Within r2SCAN+U, the titanium tantalum oxide TiTaO4 (Pc, No. 7) is found to have a volume of 11.3 Å3/atom.
Within r²SCAN, Cu2AuAl (P4/mmm) is found to have a volume of 13.7 Å3/atom.
Within r²SCAN, the cobalt platinum germanide CoPt6Ge (Fmmm, No. 69) is found to have a volume of 14.8 Å3/atom.
Within r2SCAN+rVV10, AcSeS (P21/c, No. 14) is found to have a volume of 26.5 Å3/atom.
BiMgF5 (P21/c) was studied in r²SCAN, where its volume equals 14.0 Å3/atom.
ScAg3Zn8 intermetallic (P3m1, No. 156) was studied in r²SCAN, where its volume equals 15.4 Å3/atom.
C24H22K2O12P4 (P-1, No. 2) was studied in r2SCAN+rVV10, where its volume equals 10.1 Å3/atom.
PmAsO4 (I41/amd) was studied in r²SCAN, where its volume equals 14.1 Å3/atom.
Within r2SCAN+rVV10, C4H4CdCl2N6 (C2/c) is found to have a volume of 13.0 Å3/atom. Experiment gives C4H4CdCl2N6 (C2/c) a volume of 13.47 Å³/atom (213 K, diffraction).
the lanthanum iridium gold boride LaIr3AuB (P6/mmm, No. 191) was studied in r²SCAN, where its volume equals 16.5 Å3/atom.
Within r²SCAN, V6Ge2B (P-62m, No. 189) is found to have a volume of 12.8 Å3/atom.
Within r²SCAN, Ca4Pd intermetallic (Ibam, No. 72) is found to have a volume of 34.7 Å3/atom.
SrAu4Zn2Al intermetallic (R-3m, No. 166) was studied in r²SCAN, where its volume equals 19.6 Å3/atom.
Within r²SCAN, Ta6CrAl intermetallic (Pm-3, No. 200) is found to have a volume of 17.2 Å3/atom.
Within r²SCAN, Al3AuPtNiZr3 (P-6, No. 174) is found to have a volume of 17.4 Å3/atom.
V2Zn (P21/m) was studied in r²SCAN, where its volume equals 13.8 Å3/atom.